PBEsol gives Au7Co in Fm-3m (remark: not the ground state) a magnetization M of 0.2 μB/atom.

PBEsol predicts that Pd3AgCa8 in P422 has a DOS within ~0.4 eV of EF of 0.673 states/eV per atom, a GH of 14.54 GPa, a Young's modulus E in the Hill approximation of 38.67 GPa, an elastic constant C11 of 65.84 GPa, an elastic constant C12 of 28.65 GPa and an elastic constant C13 of 28.68 GPa.

HSE06 gives AlZn2AgS3O in Cm a calculated band-gap energy of 2.3 eV.

BEEF-vdW predicts that Pt7Ni2 in P-31m (at 5 GPa) has a magnetization M of 0.4 μB/atom.

RPA@r2SCAN gives GeC7 in P-43m a ΔE_mix vs. Fd-3m Ge and Fd-3m C of 683.3 meV per atom.

PET-MAD-S 1.6 (machine-learned potential) gives SnZn2Te2Se2 in P2 a formation energy per atom of -0.5 eV atom⁻¹.

r2SCAN predicts that GaCa3O in Pm-3m (+0.8% biaxial strain in the (001) plane) (remark: doubtful: the k-mesh, or the interpolation on it, may be too coarse) has a mean atomic volume of 22 Å3/atom.

PET-OMat-S (machine-learned potential) gives Zn3Y2Mn in P4/mmm a highest Γ-point phonon frequency of the simulation cell of 178.0 1/cm.

optB88-vdW gives Al4In2As3PSb2 in C2 (remark: doubtful: it includes the strain energy of another functional's geometry) an alloy formation enthalpy from the Imm2 parent compounds InAl2P2Sb and InAl2As2Sb of -0.424 meV per atom.

TASK gives Pb2SrBaO6 in I-42m a calculated band-gap energy of 0.4 eV.

SCAN+rVV10 gives CuNiS2 in P-4m2 a formation energy per atom of -0.2 eV atom⁻¹.

r2SCAN+D3(BJ)-ATM predicts that Rh6LuY2Ca3 in Cmmm has a DOS within ~0.4 eV of EF of 0.371 states/eV per atom and an alloy formation enthalpy from the P4/mmm parent compounds CaYRh2 and CaLuRh2 of 1.686 meV per atom.

vdW-DF-cx predicts that BN in P-6m2 has a mean atomic volume of 9 Å3/atom. Experimentally, BN (F-43m) has a volume of 5.91 Å³/atom (diffraction).

r2SCAN predicts that Pt3CdO6 in Cmmm has a calculated smallest direct gap of 0.443 eV.

HSE06 predicts that GeSnSe2 in P4/mmm (remark: without LO-TO splitting) has a top zone-centre optical mode of 107 1/cm.

WC predicts that PbBaTe2 in R-3m has a calculated smallest direct gap of 1.510 eV.

HSE06 gives AlIn2Zr3 in P4/mmm a formation energy per atom of -0.4 eV atom⁻¹.

r2SCAN-L predicts that Al2LiSc3 in P4/mmm has a calculated band-gap energy of 0.0 eV.

r2SCAN gives AlTa5 in Cmmm a DOS within ~0.2 eV of EF of 0.931 states/eV per atom.

SevenNet-0 (machine-learned potential) gives ZrHf2Sc9 in Immm (-2.25% uniaxial strain along [010], other dimensions held) a strain-induced change in total energy of 3.599 meV per atom and a uniaxial normal stress (compression negative) of -2.086 GPa.

HSE06 predicts that Al4ScP5 in I-4 has a mean atomic volume of 22 Å3/atom.

HSE06 predicts that AuIrHf4 in P4/mmm (+3% uniaxial strain along [001]) (remark: without LO-TO splitting) has a top zone-centre optical mode of 181 1/cm.

M06-SX gives Ba3HfZrTiO9 in P3m1 (+2% biaxial strain in the (0001) plane, other dimensions held) a calculated band-gap energy of 4.5 eV.

vdW-DF-cx predicts that Ni5PTe2 in I4/mmm has a DOS within ~0.2 eV of EF of 0.622 states/eV per atom.

HSE06 predicts that Cu2CaSiAs in I4mm has a calculated band-gap energy of 0.0 eV.

PBEsol predicts that Zn6Ru in Fm-3m has a mean atomic volume of 15 Å3/atom.

r2SCAN predicts that Sr3BaS4 in P4/mmm (remark: without LO-TO splitting) has a top zone-centre optical mode of 256 1/cm.

PBEsol gives A15 RhNb3 (-1% biaxial strain in the (111) plane) a mean atomic volume of 17 Å3/atom. When unstrained RhNb3 (Pm-3n) is measured, the volume is 16.73 Å³/atom (diffraction).

PET-OMAD-S (machine-learned potential) predicts that ZrSi2C3 in Imm2 (+3% uniaxial strain along [010]) has a strain-induced change in total energy of 5.856 meV per atom and a uniaxial normal stress (compression negative) of 4.950 GPa.

r2SCAN predicts that Cd2SSe in Pmm2 has a frequency of the lowest Γ-point optical mode (negative values denote imaginary frequencies) of 31.89 1/cm, a lattice thermal conductivity at 300 K, averaged over x, y and z of 6.845 W m-1 K-1 and an isotopically pure lattice thermal conductivity κ_pure at 300 K, averaged over x, y and z of 7.014 W m-1 K-1.

r2SCAN predicts that Hf2PbSrO6 in Imm2 (-1% uniaxial strain along [001]) has a strain-induced change in total energy of 0.997 meV per atom and a uniaxial normal stress (compression negative) of -2.324 GPa.

PBEsol predicts that PdIrSi in F-43m has a formation energy per atom of -0.6 eV atom⁻¹.